compound, symmetry, case, theory, remark, result, measured
ordered Mo0.5W0.5Ni3, "P4/mmm, No. 123", (1+1) SL, r2SCAN meta-GGA, -, density of states within about 0.4 eV of the Fermi level 1.472 states/eV per atom, -
HfRh2As2, "P-3m1, No. 164", -, r2SCAN meta-GGA, -, density of states within about 0.4 eV of the Fermi level 0.498 states/eV per atom, -
Rb2Pt3S4, "Fmmm, No. 69", -, PET-OMat-S (machine-learned potential), -, formation energy -0.72 eV/atom, -
M'-yttrium tantalate, "P2/c, No. 13", -, DFT (PBEsol), -, volume 12.1 Å³/atom, volume = 12.25 Å³/atom (diffraction)
Fe3AlSiGe, "P4/mmm, No. 123", (1+1) SL, DFT (PBEsol), -, density of states within about 0.4 eV of the Fermi level 0.695 states/eV per atom, -
AgGa3AsPSe2, "Pmm2, No. 25", (1+1) SL, PBEsol+D3(BJ), -, calculated band gap 0.19 eV, -
SrSb2, "P21/m, No. 11", -, MS-PBEl, -, calculated band gap 0.00 eV, -
K2Al2SeS3, Cm, -, DFT-LDA, doubtful: it includes the strain energy of another functional's geometry, formation energy -1.35 eV/atom, -
BaPbBr, "R-3m, No. 166", -, HSE06 hybrid DFT, doubtful: it includes the strain energy of another functional's geometry, formation energy -1.47 eV/atom, -
VPt4, I4/m, -, PET-OMat-S (machine-learned potential), -, bulk modulus 234 GPa, -
RhSnS, "P21/c, No. 14", -, r2SCAN meta-GGA, doubtful: the gap is so narrow that the bands may be inverted, electron effective mass 2.79 m_e, -
Pd2Pb2SeS, "Pc, No. 7", (2+2) SL, MS2, -, density of states within about 0.4 eV of the Fermi level 0.287 states/eV per atom, -
delafossite CuAlO2, R-3m, -, r2SCAN meta-GGA, -, electron effective mass 0.72 m_e, -
RhCo4, "I4/m, No. 87", -, DFT (PBEsol), -, lattice constant a 5.616 Å; lattice constant c 3.547 Å; density 10.05 g/cm³; mean distance to the nearest neighbour 2.454 Å; mean distance from Rh to its 12 nearest neighbours 2.523 Å, -
PdPtB, "Pmn21, No. 31", (1+1) SL, HSE06 hybrid DFT, -, formation energy -0.41 eV/atom, -
BaPtRuGe2, "I-4m2, No. 119", -, TM, doubtful: it includes the strain energy of another functional's geometry, formation energy -0.63 eV/atom, -
Sn2SeS, Pm, 1 + 1 superlattice, r2SCAN+rVV10, -, mean distance from S to its 5 nearest neighbours 2.949 Å; mean distance from Se to its 5 nearest neighbours 2.957 Å, -
antiperovskite Ba3SnO, Pm-3m, -, r2SCAN meta-GGA, -, lattice constant a 5.465 Å; density 5.563 g/cm³; mean distance to the nearest neighbour 2.959 Å; mean distance from Sn to its 12 nearest neighbours 3.864 Å, "a = 5.444 Å (single crystal, 295 K, single-crystal XRD)"
NbMoAs4, "P2/c, No. 13", (2+2) SL, r2SCAN meta-GGA, -, volume 17.6 Å³/atom, -
MoMnCoGa, "F-43m, No. 216", -, MACE-MPA-0 (machine-learned potential), -, bulk modulus 185 GPa, -
NiC (nickel monocarbide), "Cmcm, No. 63", -, r2SCAN meta-GGA, -, density 7.204 g/cm³; mean distance to the nearest neighbour 1.684 Å; lattice constant a 3.746 Å; lattice constant b 6.939 Å; lattice constant c 2.508 Å; mean distance from C to its 2 nearest neighbours 1.467 Å, -
Ti6CN2, P-31m, -, DFT (PBEsol), -, volume 12.3 Å³/atom, -
Pd6SnPb, R-3m, 2 + 2 superlattice, r2SCAN meta-GGA, -, formation energy -0.42 eV/atom, -
TaMoCu3Ni3, "P-6m2, No. 187", (1+1) SL, MACE-MPA-0 (machine-learned potential), -, shear modulus (Hill average) 57.98 GPa; Young's modulus (Hill average) 156.8 GPa; elastic constant C11 244.9 GPa; elastic constant C12 152.4 GPa; elastic constant C13 121.8 GPa; elastic constant C33 309.1 GPa, -